When Bi_Te⁰ (6-fold site) in triclinic ordered Bi2S1.5Te1.5 (P-1) (30-atom cell) is calculated with r2SCAN+D3(BJ)-ATM, the calculated largest energy gap near the Fermi level is 0.266 eV and the calculated E_LUMO − E_HOMO is 0.000 eV. When undoped Bi2S1.5Te1.5 (alloy, R-3m) is measured, the band gap is 0.2 eV (ARPES at 10-80 K). We ran hybrid DFT (HSE06) on trigonal ZnCdMgO3 (P-3m1) and found that its calculated largest energy gap near the Fermi level is 1.966 eV and its calculated E_LUMO − E_HOMO is 1.966 eV. We ran PBE0 on Al_As⁰ in AlAs (54-atom cell) (remark: doubtful) and found that its calculated largest energy gap near the Fermi level is 0.902 eV and its total spin magnetic moment of the cell is 2 μ_B. Measurements on undoped AlAs (F-43m) find a band gap of 2.15 eV (300 K). We ran DFT-PBEsol on the (110) face of zinc-blende ZnS (5.7 Å film) and found that its mean nearest-neighbor separation is 2.268 Å, its extent of the slab's atomic coordinates along the surface normal is 4.042 Å and its minimum interatomic distance is 2.246 Å. When monoclinic ordered GeS0.5Te0.5 (Cm) is calculated with DFT-PBEsol, the volume per atom is 22.6 A^3/atom. When the (100) face of tetragonal Al2GaInN4 (I-4) (4.6 Å film) is calculated with HSEsol, the IP is 4.86 eV. When hexagonal ordered Hf0.25Zr0.75 (P6_3/mmc) is calculated with DFT-PBEsol, the average DOS within approximately ±0.2 eV of the Fermi level is 0.929 states/eV per atom. When Vac_Zn⁰ in trigonal ZnMn2Te3 (P-3m1) (24-atom cell) is calculated with DFT-PBEsol, the average DOS within approximately ±0.4 eV of the Fermi level is 0.585 states/eV per atom, the spin polarization near EF is -9.51 %, the total spin magnetic moment of the cell is 32.2 μ_B and the largest atomic spin magnetic moment is 3.783 μ_B. We ran PBE+D3(BJ) on the (11-20) face of rhombohedral Sr2F3Cl (R3m) (6.3 Å film) and found that its IP is 6.13 eV. We ran DFT (LDA) on Pb_Ti⁰ in tetragonal perovskite TiPbO3 (30-atom cell, from the pure elements) (remark: doubtful: it includes the strain energy of another functional's geometry) and found that its defect formation energy is 7.42 eV. When the (11-20) face of rhombohedral Ba2PCl (R-3m) (6.9 Å film) is calculated with HSE06@PBE, the calculated energy gap is 1.23 eV. When F_i⁰ in rhombohedral ordered Ga0.5In1.5O3 (R3) (40-atom cell, from the pure elements) is calculated with DFT-PBEsol, the defect formation energy is 0.87 eV. When hexagonal TaSiC2 (P6_3mc) is calculated with DFT-PBE, the average DOS within approximately ±0.2 eV of the Fermi level is 0.349 states/eV per atom, the GH is 97.36 GPa, the Young's modulus (Voigt–Reuss–Hill average) is 251.0 GPa, the second-order elastic constant C11 is 376.3 GPa, the second-order elastic constant C12 is 109.5 GPa and the second-order elastic constant C13 is 104.7 GPa. We ran DFT-PBE on P substituting for C (site 1 of 3) in a sheet of PbSi3C3Sn (16.7% P) and found that its thickness between the outermost atoms is 11.24 Å, its mean distance between the dopant and its 4 nearest neighbours is 2.204 Å and its relative change in area per atom is 4.557 %. We ran DFT (r2SCAN) on orthorhombic ScGdSi2 (Amm2) and found that its magnetization M is 1.86 μB per atom. When Cd_Sb in trigonal NiHf6Sb2 (P31m) (1 in 6) is calculated with DFT (r2SCAN), the average DOS within approximately ±0.4 eV of the Fermi level is 0.649 states/eV per atom. We ran DFT (LDA) on trigonal ZrTe2 (P-3m1) (under -0.75% of biaxial strain in the (0001) plane) and found that its average DOS within approximately ±0.4 eV of the Fermi level is 0.360 states/eV per atom. We ran DFT (r2SCAN) on N_Se in tetragonal InAlZnSe4 (I-4) (1 in 20) and found that its a is 5.543 Å, its lattice parameter c is 11.44 Å, its mean distance between the dopant and its 3 nearest neighbours is 2.018 Å and its relative variation of the volume per atom is -2.282 %. When a (0001) film of Fe3Co2 (about 8 Å thick ({111} on the underlying cubic axes)) is calculated with DFT (LDA), the magnetization M is 2.24 μB per atom. When the (100) surface of Sr2MgWO6 (I4/m) (11.0 Å film) is calculated with DFT-PBEsol, the calculated Eg (direct) is 1.836 eV. In experiments on bulk Sr2MgWO6 (I4/m), the optical gap is 3.6 eV (onset of absorption, approximate). We ran PBE+D3(BJ) on an isolated sheet of trigonal NbSSe (P-3m1) (3 layers) and found that its average DOS within approximately ±0.2 eV of the Fermi level is 0.883 states/eV per atom. We ran DFT-PBEsol on monoclinic In2AlSc4YN8 (Pm) and found that its theoretical density is 5.698 g cm⁻³, its mean nearest-neighbor separation is 2.207 Å, its a is 5.561 Å, its b is 3.200 Å, its lattice parameter c is 10.58 Å and its conventional-cell β is 99.33 °. We ran DFT-PBEsol on the (110) face of rock-salt MgS (Fm-3m) (14.6 Å film) and found that its IP is 5.08 eV. We ran DFT-PBEsol on the (10-10) face of α-Ta2C (P-3m1) (13.4 Å film) and found that its mean nearest-neighbor separation is 2.149 Å, its extent of the slab's atomic coordinates along the surface normal is 12.06 Å and its minimum interatomic distance is 2.088 Å. We ran HSE06@PBE on an isolated sheet of tetragonal ZnSe (P4/nmm) (1 layer) and found that its electron affinity is 3.18 eV. As measured, ZnSe (F-43m) has an electron affinity of 4.1 eV. When the (100) face of orthorhombic VTaN2 (Imm2) (8.5 Å film) is calculated with DFT (r2SCAN), the vacuum work function is 4.41 eV. We ran DFT-PBE on the (11-20) face of rhombohedral AlIn4P3As2 (R3m) (4.2 Å film) and found that its surface energy σ is 0.45 J m-2. We ran DFT-PBEsol on a neutral Ge vacancy in Pt4GeSi (C2/m) (24-atom cell) and found that its average DOS within approximately ±0.4 eV of the Fermi level is 0.332 states/eV per atom. When the (110) face of cubic CoMoSi (F-43m) (5.9 Å film) is calculated with DFT (r2SCAN) (remark: doubtful: it includes the strain energy of another functional's geometry), the surface energy σ is 2.20 J m-2. We ran DFT-PBEsol on Li_i⁰ in monoclinic Ge2SiN4 (Cc) (28-atom cell, from the pure elements) and found that its defect formation energy is 2.80 eV. We ran PBE+D3(BJ) on rhombohedral AsSbSeTe2 (R3m) and found that its volume per atom is 27.5 A^3/atom. When the (100) face of tetragonal ZnYAsO (P4/nmm) (5.9 Å film) is calculated with DFT-PBE, the electron affinity is 3.14 eV.